## lanthanum silver fluoride LaAg3F12 [Im-3, #204]
DFT-r2SCAN results
cell volume per atom: 13 Å³ per atom

## yttrium silver manganese bromide YAgMnBr6 [Pnn2, #34]
r2SCAN+U+rVV10 results
calculated direct gap E_g^dir: 3.28 eV

## Zr2Cu4Zn intermetallic [R-3m, #166]
DFT-r2SCAN results
remark: the magnetic order is undecided
net magnetic moment μ: 0.0 μB per atom

## CrOF [P4_12_12, #92]
r2SCAN+rVV10 results
calculated E_g: 1.5 eV

## tetraboron carbide (B4C) [Cm, #8]
DFT-r2SCAN results
volumetric mass density: 2.54 g/cm3
signed distance to the hull of all other phases (positive above): -42 meV per atom
energy of cohesion: 6.60 eV/atom
observed: B4C (R-3m): density 2.52 g/cm³ (rhombohedral); B4C (rhombohedral, R-3m): cohesive energy 6.36 eV per atom (atomization energy from thermochemical data at 298 K)

## YCI [C2/m, #12]
r2SCAN+D4 results
net magnetic moment μ: 0.0 μB per atom

## calcium aluminum silicide CaAlSi [P2_1/c, #14]
DFT-r2SCAN results
net magnetic moment μ: 0.0 μB per atom

## cubic YHO [F-43m]
DFT-HSE06 results
calculated E_g: 5.0 eV
observed: YHO (fcc): optical gap 3.6 eV (film, direct allowed transitions, approximate value)

## silver fluoride Ag3F8 [P-1, #2]
DFT-r2SCAN results
net magnetic moment μ: 0.0 μB per atom

## sodium tungsten nitride Na3WN3 [Aem2, #39]
DFT-r2SCAN results
cell volume per atom: 15 Å³ per atom
observed: Na3WN3 (Cc): volume 15.37 Å³/atom (293 K, diffraction)

## rubidium gold antimonide Rb3Au3Sb2 [R-3m, #166]
DD-r2SCANH with spin-orbit coupling results
calculated E_g: 1.7 eV

## SeAtI [Cm]
r2SCAN+rVV10 results
cell volume per atom: 37 Å³ per atom

## WICl [P1, #1], spin-paired calculation
r2SCAN+rVV10 results
formation enthalpy: -0.6 eV/atom

## samarium bismuth oxide SmBiO [P4/nmm, #129]
the free ion's multiplets results
effective magnetic moment of the free f ion at 300 K: 1.6 μ_B

## thallium chromium sulfide TlCrS2 [R-3m, #166]
r2SCAN+rVV10 results
formation enthalpy: -0.8 eV/atom

## cesium silver carbide CsAgC2 [P4/mmm, #123]
the RPA on formation and cohesion (on PBEsol's orbitals) results
energy of formation from the elements within the RPA: 0.27 eV/atom
RPA cohesive energy: 4.05 eV/atom